Crystal & Symmetry & System & measured & Method & Remark & Result \\
\hline
La$_{2}$Rh$_{2}$In & P4/mbm, tetragonal & lattice parameters set to La$_{2}$Rh$_{2}$Cd values & - & RPBE & - & density of electronic states g(E) within roughly 0.2 eV on either side of the Fermi level 0.612 states/eV per atom \\
LuVO$_{3}$ & Pm-3m, cubic & - & - & WC & - & density of electronic states g(E) within roughly 0.2 eV on either side of the Fermi level 0.532 states/eV per atom; spin polarization ratio near the Fermi energy 19.39 % \\
NbRu & P4/mmm & - & - & DFT-PBE & - & density of electronic states g(E) within roughly 0.2 eV on either side of the Fermi level 1.156 states/eV per atom; average Fermi velocity 4.733 10⁵ m/s \\
CuSn3O4 & P4mm & on the lattice of CdSn3O4 & - & rev-vdW-DF2 & - & density of electronic states g(E) within roughly 0.2 eV on either side of the Fermi level 0.241 states/eV per atom \\
WS$_{3}$ & Pm-3m, cubic & - & - & GFN1-xTB (tight binding) & - & density of electronic states g(E) within roughly 0.2 eV on either side of the Fermi level 0.406 states/eV per atom; average Fermi velocity 2.751 10⁵ m/s; relative energy vs. the P4/nmm polymorph 23.10 meV/atom \\
TaNb$_{4}$N$_{5}$ & P-6m2, hexagonal & biaxially strained by -2.4% in the (11-20) plane & - & DFT-PBE & - & density of electronic states g(E) within roughly 0.2 eV on either side of the Fermi level 0.096 states/eV per atom \\
IrCo$_{5}$ & C2/m, monoclinic & - & - & DFT-PBEsol & - & density of electronic states g(E) within roughly 0.2 eV on either side of the Fermi level 1.375 states/eV per atom; spin polarization ratio near the Fermi energy -36.36 %; largest local magnetic moment (spin contribution) 1.753 μB \\
Si5C & I-4m2 & +1% uniaxial strain along [001] & - & DFT-PBEsol & - & density of electronic states g(E) within roughly 0.2 eV on either side of the Fermi level 0.072 states/eV per atom \\
Li2PbSbBi & P4mm & - & - & LDA (VWN) & - & density of electronic states g(E) within roughly 0.2 eV on either side of the Fermi level 0.436 states/eV per atom \\
PbSiC$_{2}$ & Pmm2, orthorhombic & - & - & revTPSS & - & density of electronic states g(E) within roughly 0.2 eV on either side of the Fermi level 0.300 states/eV per atom; average Fermi velocity 8.208 10⁵ m/s \\
ScGaN$_{2}$ & P4/mmm, tetragonal & lattice parameters set to ScInN$_{2}$ values & - & DFT-PBE & doubtful & density of electronic states g(E) within roughly 0.2 eV on either side of the Fermi level 0.078 states/eV per atom \\
TaNb2TiC3 & R3m & - & - & BLYP & - & density of electronic states g(E) within roughly 0.2 eV on either side of the Fermi level 0.511 states/eV per atom \\
In$_{3}$AlP$_{3}$Bi & Amm2, orthorhombic & - & - & DFT (LDA) & - & density of electronic states g(E) within roughly 0.2 eV on either side of the Fermi level 0.240 states/eV per atom \\
L11 CoPt & - & - & CoPt (P4/mmm): ordered moment = 1.7 μB (for Co, on a powder) & DFT-PBE & - & density of electronic states g(E) within roughly 0.2 eV on either side of the Fermi level 1.000 states/eV per atom; average Fermi velocity 4.066 10⁵ m/s; spin polarization ratio near the Fermi energy -64.18 %; largest local magnetic moment (spin contribution) 1.884 μB \\
CuAlSe$_{2}$ & Amm2, orthorhombic & - & - & rev-vdW-DF2 & - & density of electronic states g(E) within roughly 0.2 eV on either side of the Fermi level 0.197 states/eV per atom; average Fermi velocity 8.422 10⁵ m/s \\
HfZr$_{2}$WN$_{4}$ & P3m1, trigonal & at 4.5 GPa & - & DFT (LDA) & - & density of electronic states g(E) within roughly 0.2 eV on either side of the Fermi level 0.447 states/eV per atom \\
Hf$_{2}$Te$_{3}$S$_{3}$ & - & sheet, in-plane strain: +1%, biaxial & - & DFT-PBEsol & - & density of electronic states g(E) within roughly 0.2 eV on either side of the Fermi level 0.214 states/eV per atom; strain energy 1.033 meV/atom; average in-plane stress (tensile positive) 0.676 N/m \\
TiRu$_{2}$Ir & P4/mmm, tetragonal & - & - & optB86b-vdW & - & density of electronic states g(E) within roughly 0.2 eV on either side of the Fermi level 1.112 states/eV per atom; average Fermi velocity 3.445 10⁵ m/s \\
W$_{3}$Ta$_{3}$PtAg & Pmmm, orthorhombic & biaxially strained by -1.5% in the (001) plane & - & vdW-DF & - & density of electronic states g(E) within roughly 0.2 eV on either side of the Fermi level 0.839 states/eV per atom \\
Ir2Se3Te & P3m1 & - & - & DFT (LDA) & - & density of electronic states g(E) within roughly 0.2 eV on either side of the Fermi level 0.727 states/eV per atom \\
CoAlCu$_{2}$ & P4mm, tetragonal & - & - & vdW-DF-C09 & - & density of electronic states g(E) within roughly 0.2 eV on either side of the Fermi level 0.528 states/eV per atom; average Fermi velocity 3.490 10⁵ m/s; spin polarization ratio near the Fermi energy 7.56 %; largest local magnetic moment (spin contribution) 0.171 μB \\
HfNi$_{2}$Si$_{2}$ & I4/mmm, tetragonal & -2% [001] uniaxial strain & - & DFT-PBEsol & - & density of electronic states g(E) within roughly 0.2 eV on either side of the Fermi level 0.481 states/eV per atom; strain energy 2.646 meV/atom; uniaxial stress σ (positive in tension) -3.353 GPa \\
Sn2SeTe & - & sheet, on the lattice of Ge2SeTe & - & DFT (LDA) & doubtful: the cells may differ in a second way, such as a distortion that only some of them made, so their differences needn't come from the stated change & density of electronic states g(E) within roughly 0.2 eV on either side of the Fermi level 0.133 states/eV per atom \\
BiGa2AlP4 & Pm & - & - & DFT-r2SCAN & - & density of electronic states g(E) within roughly 0.2 eV on either side of the Fermi level 0.063 states/eV per atom \\
Hf$_{4}$N$_{3}$ & I4/mmm, tetragonal & - & - & r²SCAN+D3(BJ) & - & density of electronic states g(E) within roughly 0.2 eV on either side of the Fermi level 0.416 states/eV per atom \\
Nb$_{3}$Ti$_{2}$N$_{5}$ & I4/mmm, tetragonal & lattice parameters set to Hf$_{3}$Ti$_{2}$N$_{5}$ values & - & DFT-PBEsol & - & density of electronic states g(E) within roughly 0.2 eV on either side of the Fermi level 0.468 states/eV per atom \\
SnCu & P4/mmm, tetragonal & lattice parameters set to AlCu values & - & DFT-PBE & - & density of electronic states g(E) within roughly 0.2 eV on either side of the Fermi level 0.325 states/eV per atom; average Fermi velocity 13.01 10⁵ m/s; Voigt–Reuss–Hill shear modulus 26.74 GPa; VRH Young's modulus 77.90 GPa; elastic stiffness constant C$_{11}$ 343.4 GPa; elastic stiffness constant C$_{12}$ 259.3 GPa \\
WCu & P4/nmm, tetragonal & - & - & DFT-PBE & - & density of electronic states g(E) within roughly 0.2 eV on either side of the Fermi level 0.559 states/eV per atom; average Fermi velocity 4.089 10⁵ m/s \\
Pt$_{2}$GeSi & Pmc2$_{1}$, orthorhombic & - & - & DFT-PBE & - & density of electronic states g(E) within roughly 0.2 eV on either side of the Fermi level 0.232 states/eV per atom \\
PtPb$_{4}$ & P4/nbm, tetragonal & - & - & DFT-PBE & - & density of electronic states g(E) within roughly 0.2 eV on either side of the Fermi level 0.503 states/eV per atom \\
Ba2TiTaO6 & P4/mmm & at 12 GPa & - & WC & - & density of electronic states g(E) within roughly 0.2 eV on either side of the Fermi level 0.187 states/eV per atom \\
bcc Co & - & - & Co (Im-3m): ordered moment = 1.7 μB (film, for Co) & WC & - & density of electronic states g(E) within roughly 0.2 eV on either side of the Fermi level 1.504 states/eV per atom; average Fermi velocity 3.178 10⁵ m/s; spin polarization ratio near the Fermi energy -80.22 %; largest local magnetic moment (spin contribution) 1.781 μB \\